Computed values

At the EAM (force field) level, Pd3CuAu4 in Cmmm shows a bulk modulus B0 of 170 GPa. According to CHGNet 0.3.0 (machine-learned potential), Ba3Ru2O8 in R-3m has a bulk modulus B0 of 50 GPa. According to PET-OMAD-S (machine-learned potential), Ti2Nb2In in C2/m has a bulk modulus B0 of 115 GPa. According to PBEsol, NbNi4Al5 in P4/mmm has a bulk modulus B0 of 169 GPa. At the PET-MAD-S 1.6 (machine-learned potential) level, Rb2Ga2Se3S in P1 shows a bulk modulus B0 of 16 GPa. According to GFN1-xTB (tight binding), AlGa4NP4 in Cm has a bulk modulus B0 of 71 GPa. At the PBEsol level, Zr2Ag3 in P4/nmm shows a bulk modulus B0 of 127 GPa. According to HSE06, CaC6 in P63/mmc has a bulk modulus B0 of 161 GPa. When CaC6 (rhombohedral, R-3m) is measured, the bulk modulus is 119 GPa (300 K, synchrotron x-ray diffraction in diamond-anvil cell). At the PBEsol level, Ca12Sn3SiO4 in Im-3m shows a bulk modulus B0 of 61 GPa. According to PBEsol, Ca2HfPbO6 in P21/c has a bulk modulus B0 of 145 GPa. According to SevenNet-0 (machine-learned potential), Al3InN4 in Pm-3m has a bulk modulus B0 of 194 GPa. According to PBEsol, Sc3CoAg2 in Cmmm has a bulk modulus B0 of 101 GPa.